{"formula": "ReMoS₂Se₂", "sg": "P6̄m2, hexagonal", "xc": "PBE+D3(BJ)", "volume [Å³/atom]": 18.7}
{"formula": "FeF₃", "sg": "Pm3̄m, cubic", "case": "+1.6% biaxial strain in the (001) plane", "xc": "DFT (LDA)", "volume [Å³/atom]": 14.1, "experiment": "unstrained FeF3 (R-3c): volume = 12.98 Å³/atom (diffraction)"}
{"formula": "Sn₂InAg₉", "sg": "P6̄m2, hexagonal", "case": "-1.2% biaxial strain in the (11-20) plane", "xc": "DFT-PBE", "volume [Å³/atom]": 19.9}
{"formula": "Au", "sg": "Fm3̄m, cubic", "xc": "rev-vdW-DF2", "volume [Å³/atom]": 17.5, "experiment": "volume = 16.96 Å³/atom (diffraction)"}